Simulation summary

compound	symmetry	observed	functional	remark	result
Heusler GeMnRu$_{2}$	-	a = 5.985 Å (powder)	vdW-DF2	-	lattice constant a 6.154 angstrom
chalcopyrite zinc germanium phosphide	I$\bar{4}$2d	a = 5.465, c = 10.771 Å (chalcopyrite, 298 K)	r²SCAN	-	lattice constant a 5.450 angstrom; length of lattice vector c 10.734 angstrom
malayaite (CaO$_{5}$SiSn)	-	a = 6.668 Å (X-ray diffraction, on the paper's own axes)	MS2	-	lattice constant a 6.709 angstrom; unit cell dimension b 8.927 angstrom; length of lattice vector c 7.181 angstrom; crystallographic angle β 113.47 deg
NaP$_{2}$S$_{6}$Yb	P$\bar{1}$	-	BEEF-vdW	-	lattice constant a 7.009 angstrom; unit cell dimension b 7.247 angstrom; length of lattice vector c 9.367 angstrom; unit cell angle ∠(b, c) 86.62 deg; crystallographic angle β 87.14 deg; unit-cell parameter γ 88.37 deg
magnesium thiogallate	C2/c	-	r²SCANh	-	lattice constant a 12.842 angstrom; unit cell dimension b 22.598 angstrom; length of lattice vector c 6.400 angstrom; crystallographic angle β 108.51 deg
sodium bromate	P2$_{1}$3	a = 6.69 Å (NaClO3 type)	B3LYP	-	lattice constant a 6.789 angstrom
gadolinium cuprate	I4/mmm	a = 3.89, c = 11.8 Å (diffraction)	GGA-PBEsol	-	lattice constant a 3.853 angstrom; length of lattice vector c 11.788 angstrom
alpha-sodium iridate	-	a = 5.427, b = 9.395, c = 5.614 Å (monoclinic honeycomb, single crystal, x-ray diffraction, on the paper's own axes)	r²SCAN	-	lattice constant a 5.471 angstrom; unit cell dimension b 9.458 angstrom; length of lattice vector c 5.545 angstrom; crystallographic angle β 109.60 deg
Nb$_{2}$S$_{11}$Tl$_{4}$	P$\bar{1}$	-	BLYP	it relaxed far from the starting structure	lattice constant a 8.580 angstrom; unit cell dimension b 9.791 angstrom; length of lattice vector c 14.024 angstrom; unit cell angle ∠(b, c) 72.19 deg; crystallographic angle β 88.89 deg; unit-cell parameter γ 83.92 deg
antifluorite diberyllium boride	-	a = 4.661 Å (fluorite type)	r²SCAN0	-	lattice constant a 4.561 angstrom
boron carbide	Cm	-	optB86b-vdW	-	lattice constant a 8.776 angstrom; unit cell dimension b 5.606 angstrom; length of lattice vector c 5.053 angstrom; crystallographic angle β 118.78 deg
anatase titanium dioxide	I4$_{1}$/amd	a = 3.785, c = 9.514 Å (anatase)	r²SCAN+D4	-	lattice constant a 3.771 angstrom; length of lattice vector c 9.553 angstrom